DFT results

Within PET-OMat-S (machine-learned potential), NiCr₂S₄ [#227] is found to have a minimum optical phonon frequency ω_min at the Γ point (imaginary modes negative) of -58.18 cm-1.

wurtzite MgS [P63mc] was studied in PET-OMat-S (machine-learned potential), where its K_0 equals 55 GPa. Experimentally, MgS (Fm-3m) has a bulk modulus of 78.9 GPa.

Within DFT (r2SCAN), Pb3SnS2Se2 [Pmm2] (+1.5% uniaxial strain along [100]) is found to have a volume per atom of 27.9 Å³/atom.

Within PET-MAD-S 1.6+D3(BJ) (machine-learned potential), Cs₄MgCdSi₂ [#12] is found to have a formation enthalpy of -0.04 eV/atom.

Within DFT (PBEsol), monoclinic calcium dicarbide-II is found to have a formation enthalpy of 0.05 eV/atom. As measured, CaC2 (C11, I4/mmm) has a formation enthalpy of -59.8 kJ/mol (298 K).

Within rVV10, C₆H₁₂Cl₂HgN₄S₃ [#2] (remark: doubtful: the cell isn't fully relaxed) is found to have a harmonic average of the effective mass of holes over crystal directions of 4.655 mₑ.

Within HSE06+D3(BJ), C₂N₂Te₃ [#62] (biaxial ε_∥ = +1.2%, (100) plane) is found to have a calculated smallest valence-to-conduction band gap at the same k-point of 2.362 eV.

Within DFT (PBEsol), RbMgP [P4/nmm] is found to have an effective mass of electrons of 0.18 mₑ.

Within DFT (PBEsol), Cs₂H₄AsPO₈ [#5] is found to have a formation enthalpy of -1.71 eV/atom.

Al₅As₄Bi [#82] was studied in GFN1-xTB (tight binding) (remark: without LO-TO splitting), where its ω_max(Γ) equals 336 cm-1.

Within r2SCAN-L, C₁₆H₁₁ITe [#1] is found to have a calculated band gap of 0.75 eV.

Within DFT (r2SCAN), ZnCuHf₂O₆ [#146] is found to have a magnetic moment per atom of 0.10 Bohr magnetons per atom.

NpSbS [#129] was studied in PET-OMat-S (machine-learned potential), where its minimum optical phonon frequency ω_min at the Γ point (imaginary modes negative) equals 61.16 cm-1.

Ni₃AgCuGa₃ [#25] (biaxial ε_∥ = -0.75%, (100) plane) was studied in PET-MAD-S 1.6 (machine-learned potential), where its energy relative to the unstrained structure equals 0.804 meV per atom and its mean biaxial stress (tension positive) equals -1.345 GPa.

Within PET-OMat-S (machine-learned potential), Mg₂TaPt₄Si₃ [#115] is found to have a C44 of 22.34 GPa, a Poisson's ratio from the Hill-averaged bulk and shear moduli of 0.435, a speed of sound (longitudinal, polycrystalline) of 4.033 km/s, a transverse wave speed c_T in a polycrystalline solid of 1.364 km/s and a Debye characteristic temperature from elastic data of 178.6 K.

Within DFT (PBEsol), CrMoRu₆ [#187] (uniaxial [112̄0] strain of +1%) is found to have a volume per atom of 13.4 Å³/atom.

Within MACE-MPA-0 (machine-learned potential), Pt₃O₈ [#148] is found to have a VRH shear modulus G of 67.74 GPa, a Young's modulus E in the Hill approximation of 163.8 GPa, a C11 of 173.8 GPa, a C12 of 65.86 GPa, a C13 of 48.32 GPa and a C33 of 173.5 GPa.

Within hybrid DFT (HSE06), RbAuI₄O₁₂ [#5] is found to have a volume per atom of 17.4 Å³/atom. Measurements on RbAuI4O12 (C2) find a volume of 16.34 Å³/atom (293 K, diffraction).

Hg2ZnSb2 [P3m1] (+0.5% biaxial strain in the (0001) plane) was studied in DFT (LDA), where its calculated band gap equals 0.00 eV.

Within hybrid DFT (HSE06), AlB2-type manganese diboride (+1.12% [11̄00]/[0001] shear strain) is found to have a calculated band gap of 0.00 eV. Experimentally, unstrained MnB2 (P6/mmm) has a band gap of 0 eV (a metal, no gap).

Within r2SCAN+SOC, V5Zn2Al [I4/mmm] is found to have a calculated band gap of 0.00 eV.

Within rev-vdW-DF2, GeIBr [C2/m] is found to have an effective mass of electrons of 0.32 mₑ.

Within DFT (r2SCAN), NbCr₃Al₂C₂ [#156] is found to have a lattice constant a of 2.905 Å, a unit-cell parameter c of 12.97 Å, a mass per unit volume of 5.727 g/cm³ and an average nearest-neighbor distance of 2.160 Å.

Within DFT (PBEsol), Ba₂Cr₄As₄N [#47] (treated as non-magnetic) is found to have a DOS within ~0.4 eV of E_F of 1.016 states/eV per atom and a total energy with respect to the ferromagnetically initialized calculation of 140.8 meV per Cr atom.